Simulation summary

TiS2 (P63/mmc) | DFT-LDA (remark: doubtful: it includes the strain energy of another functional's geometry) | ΔEf: -1.3 eV/atom [measured: TiS2 (P-3m1): formation enthalpy -407 kJ/mol (powder, thermochemical tables of Kubaschewski et al.)]
silicon disulfide, two-dimensional (2D) nanosheet, parallel bilayer, S-on-S stacking | rVV10 | calculated Eg (direct): 1.824 eV
Ti4TeSSe6 (Pm) | MN15-L | DOS near EF (about ±0.4 eV): 0.287 states/eV per atom
AgCuPd4La4 (Pmmm), superlattice with a 1 + 1 repeat | r²SCAN | atomic volume: 24 A^3/atom
ZnPdPtSc (I-4m2) | MACE-MPA-0 (machine-learned potential) | shear modulus (VRH average): 51.20 GPa | Young's modulus (Voigt–Reuss–Hill average): 137.1 GPa | elastic stiffness c11: 184.6 GPa | elastic stiffness c12: 99.47 GPa | elastic stiffness c13: 130.1 GPa | elastic stiffness c33: 204.5 GPa
Cr3Si-type RhNb3 | r²SCAN | DOS near EF (about ±0.4 eV): 0.823 states/eV per atom
Hf2As (I4/mmm) | PET-OMAD-S (machine-learned potential) | ΔEf: -0.8 eV/atom
Sc2TeS (R3m) | RPA@r2SCAN | ΔEf: -1.7 eV/atom
InB2 (P6/mmm) | HSE | ΔEf: 0.6 eV/atom
K2LuLaF8 (P4/mmm), superlattice with a 2 + 2 repeat | HSE | calculated VBM–CBM gap: 8.5 eV
B11 TiAg (P4/nmm) | RPA@r2SCAN | ΔEf: -0.1 eV/atom [measured: formation enthalpy -0.01658 eV/atom (powder, direct synthesis calorimetry)]
ZnSnS2, two-dimensional (2D) nanosheet, parallel-stacked bilayer with S in the hollow position | rVV10 (remark: doubtful) | work function φ: 3.4 eV
Rh5Mn (Cmmm) | GGA-PBEsol | atomic volume: 13 A^3/atom
HgCdTe2 (P4/mmm), superlattice with a 1 + 1 repeat | DFT-LDA | DOS near EF (about ±0.4 eV): 0.438 states/eV per atom
Cs2Cd2PSb (P4mm) | HSE | calculated VBM–CBM gap: 0.5 eV
NbTa (R-3m) | GGA-PBEsol | DOS near EF (about ±0.4 eV): 0.917 states/eV per atom
AuAgTi6 (Pm-3), superlattice with a 1 + 1 repeat | BEEF-vdW | DOS near EF (about ±0.4 eV): 1.286 states/eV per atom
TiZrS2 (Pmmn), superlattice with a 2 + 2 repeat | GGA-PBEsol | calculated VBM–CBM gap: 0.0 eV
MoCs2I6 (P-3m1) | GGA-PBEsol | magnetic moment per atom: 0.2 μ_B/atom
HfZrCN (P-6m2), 2 + 2 superlattice | r²SCAN | volumetric mass density: 9.995 g/cc | ⟨dNN⟩: 2.285 angstrom | unit-cell parameter a: 3.239 angstrom | unit cell dimension c: 10.82 angstrom | average bond length from N to its 6 closest atoms: 2.309 angstrom | average bond length from C to its 6 closest atoms: 2.307 angstrom
Mn2TiB (Cmcm) | r²SCAN | magnetic moment per atom: 0.4 μ_B/atom
Pt2Mo-type Ni2Mo (Immm) | r2SCAN+rVV10 | ΔEf: 0.0 eV/atom
PbAt2, two-dimensional (2D) nanosheet | rev-vdW-DF2 | electron affinity χ: 4.0 eV
InAlGa2PAs3 (Pmm2), superlattice with a 2 + 2 repeat | MACE-MPA-0 (machine-learned potential) | atomic volume: 24 A^3/atom